r2SCAN gives Ba2ZrPbO6 (Fm-3m, cubic) (biaxially strained by -1.5% in the (111) plane) (remark: doubtful) an orientationally averaged effective hole mass (harmonic average) of 1.296 m0. PBE predicts that an ultrathin sheet of HfBiCl (biaxial in-plane strain ε = +2%) has a mean density of states in a window of roughly ±0.2 eV centred on E_F of 0.599 states/eV per atom and a mean normal membrane stress (tension positive) of 1.854 N/m. PBE predicts that an ultrathin sheet of tin selenide (biaxial in-plane strain ε = +1.5%) has an energy difference ΔE with respect to the unstrained lattice of 4.454 meV per atom and a mean normal membrane stress (tension positive) of 0.986 N/m. PET-MAD-S 1.6 (machine-learned potential) gives MnCo (P-6m2, hexagonal) (+1.5% strain applied along the [0001] axis) a cell volume per atom of 10.3 Å^3/atom. GFN1-xTB (tight binding) predicts that In3Ga2AlN6 (P3m1) has a second-order elastic constant C44 of 30.19 GPa. B3LYP gives ordered CdS0.5Te0.5 (P3m1, trigonal) a calculated band gap of 1.27 eV. PBEsol gives ThCr2Si2-type BaPd2As2 (I4/mmm, tetragonal) (constrained to the BaNi2As2 lattice) a calculated band gap of 0.00 eV. Experiment gives unstrained BaPd2As2 (I4/mmm) a band gap of 0 eV (a metal, no gap). SevenNet-l3i5 (machine-learned potential) predicts that Li3SbTe3S (R3m, rhombohedral) (remark: without LO-TO splitting) has a highest optical phonon frequency at Γ of 378 cm^-1. MACE-MPA-0 (machine-learned potential) predicts that luzonite-type Al0.25Ga0.75As has a G_H of 33.65 GPa, a Young's modulus (Voigt–Reuss–Hill average) of 86.81 GPa, a second-order elastic constant C11 of 96.14 GPa, a second-order elastic constant C12 of 55.24 GPa, a second-order elastic constant C44 of 46.98 GPa and a ν_VRH of 0.290. r2SCAN predicts that Pb4Fe6O13 (Fmm2, orthorhombic) has a magnetic moment per atom of 0.00 μB/atom. LDA gives GaB2N2P (P3m1) a conduction-band effective mass of 0.40 m0. PET-MAD-S 1.6 (machine-learned potential) gives Heusler AuCuZn2 (Fm-3m) a min. optical phonon freq. at Γ (imag. as negative) of 99.41 cm^-1.